Calculated properties

## monoclinic AcBO₃ (space group P2₁/m)
r²SCAN results
Wulff-averaged surface energy: 0.68 J/m²
Wulff area ratio A_{hkl}/A_total for the dominant form: 57 %
flatness of the equilibrium crystal shape: 1.36
equilibrium crystal shape (ECS) elongation: 1.09
particle sphericity from the Wulff construction: 0.81
energy of formation for a particle 5 nanometres in size: -3.262 eV per atom

## orthorhombic Ta₂Nb₃V₂B₄C₄ (space group Immm)
r2SCAN, Reuss's bound at 300 K results
bulk modulus in the Reuss approximation at T = 300 K from the r2SCAN meta-GGA: 298.1 GPa

## Al2SbTe (space group P-3m1)
r2SCAN+rVV10 results
bulk modulus: 32 GPa

## Mg3As2 (space group Ia-3), no spin
r2SCAN+rVV10 results
ΔEf: -0.78 eV per atom
measured: Mg3As2 (cubic, Ia-3): formation enthalpy = -421 kJ/mol

## rhombohedral PdV₂F₁₂ (space group R-3)
r2SCAN+U+rVV10 results
bulk modulus: 25 GPa

## rhombohedral Cu₅Sn₂ (space group R-3m)
r²SCAN results
ΔEf: 0.10 eV per atom

## orthorhombic Ni₂Pt₇ (space group Immm)
r²SCAN results
V/N: 14.5 Å3/atom

## tetragonal Th₃Te (space group P4/nmm)
r²SCAN results
bulk modulus: 61 GPa

## trigonal Zn₄Ta₂O₉ (space group P-3c1)
an optimally tuned hybrid with spin-orbit coupling results
theoretical band gap: 5.35 eV

## Ni4MnRe2As4TeO26 (space group P3), (0001) surface
HSE06, as a correction to r2SCAN+U+rVV10 results
ionization energy I from DFT-HSE06: 9.95 eV
electron affinity χ of the lowest-energy surface calculated with HSE06: 6.39 eV

## YCuSe2 (space group P3m1), (01-12) surface
r²SCAN results
E_surf: 0.45 J/m²

## Ba3Sr6Mg6Cu6As4P8 (space group C2/m)
the study of doping limits (r2SCAN, against HSE06's band edges) results
p-type pinning energy relative to the VBM: -0.80 eV
n-type pinning energy below the CBM: 0.46 eV

## trigonal ordered GaSe₀.₅S₀.₅ (space group P321)
HSE06 results
theoretical minimum direct band gap: 2.26 eV

## (01-18)-oriented rhombohedral TiFeCoSi surface (space group R-3m)
r²SCAN results
work function φ: 4.41 eV

## hexagonal Ta₄Fe₂Al (space group P6/mmm)
r²SCAN results
maximum on-site magnetic moment: 2.31 μ_B
volume magnetization μ0M: 0.37 T
magnitude of the spin polarisation of the Fermi-level density of states: 10 %
min(E_non-FM) − EFM: 35 meV per magnetic atom

## orthorhombic Na₂LiAgO₂ (space group Ibam)
r²SCAN results
theoretical band gap: 1.52 eV

## monoclinic SrCa₆Ir (space group C2/c)
r²SCAN results
total magnetic moment per atom: 0.00 μB/atom

## (001)-oriented tetragonal Ti₃Ru₂Pd₂ surface (space group I4/mmm)
RPBE results
H adsorption energy (RPBE): -0.02 eV
energy of adsorption of CO (GGA-RPBE): -0.74 eV
ΔE_H* − ΔE_CO* from RPBE: 0.72 eV

## Y2Pd12P7 (space group P-6)
r2SCAN+rVV10 results
V/N: 15.3 Å3/atom

## Ca23HgSb8(BO3)8 (space group P3m1)
r2SCANh results
ΔEf: -2.57 eV per atom

## hexagonal ScGa₃ (space group P6₃/mmc), Hᵢ
r²SCAN results
Eb of one added H atom: -0.44 eV
relaxation volume of one H interstitial: 11.5 Å3
change in total magnetization of the cell upon insertion of one H atom: 0.00 μ_B

## rhombohedral PbLuO₂ (space group R-3m)
r²SCAN results
theoretical density: 9.89 g/cm^3
energy relative to the most stable decomposition products: 112 meV per atom
atomization energy per atom: 5.82 eV per atom
DOS(EF): 0.11 per eV per atom

## Y3Pt4Al7 (space group C2/m), (112) surface
r²SCAN results
E_surf: 1.37 J/m²

## tetragonal SrAl₂ThO₆ (space group P4/mmm)
r²SCAN results
theoretical density: 7.26 g/cm^3
energy relative to the most stable decomposition products: 32 meV per atom
atomization energy per atom: 6.75 eV per atom

## Li8Ba3Ca3Si4N12 (space group P2)
an estimate of Ce³⁺'s light (PBEsol ΔSCF and a learned potential's force constants) results
estimated Ce³⁺ Stokes shift: 0.28 eV
estimated spectral width of each of the two luminescence bands of trivalent cerium at 300 K: 222 meV

## tetragonal Zr₂Ta₄S (space group P4/nmm)
r²SCAN results
ΔEf: -0.45 eV per atom

## tetragonal ordered ZrVGe₀.₇₅Si₀.₂₅ (space group P4mm)
r²SCAN results
maximum on-site magnetic moment: 1.23 μ_B
volume magnetization μ0M: 0.00 T
magnitude of the spin polarisation of the Fermi-level density of states: 0.00 %
min(E_non-FM) − EFM: -36 meV per magnetic atom

## Cd2In2Te5 (space group C2), (40-3) surface
the study of adsorption in HSE06 (starting from r2SCAN+rVV10's structures) results
energy of oxygen adsorption with the Heyd–Scuseria–Ernzerhof (HSE06) functional: 2.02 eV
energy of sulfur adsorption with the Heyd–Scuseria–Ernzerhof (HSE06) functional: 0.50 eV
HSE06 adsorption energy of O relative to that of S: 1.52 eV

## AgNiVO4 (space group R-3)
r2SCAN+rVV10 results
Wulff-averaged surface energy: 0.71 J/m²
Wulff area ratio A_{hkl}/A_total for the dominant form: 48 %
flatness of the equilibrium crystal shape: 1.18
equilibrium crystal shape (ECS) elongation: 1
particle sphericity from the Wulff construction: 0.89
energy of formation for a particle 5 nanometres in size: -1.601 eV per atom

## rhombohedral YGaF₆ (space group R-3)
r2SCAN+rVV10 results
total magnetic moment per atom: 0.00 μB/atom

## orthorhombic Y₂ZnSe₄ (space group Cmcm)
r2SCAN+rVV10 results
ΔEf: -1.71 eV per atom

## monoclinic trisodium antimonate (space group P2/c), Naᵢ
r²SCAN results
Eb of one added Na atom: -1.43 eV
insertion voltage V_ins (one Na atom added): -1.43 V
relaxation volume of one Na interstitial: 19.5 Å3
change in total magnetization of the cell upon insertion of one Na atom: 0.98 μ_B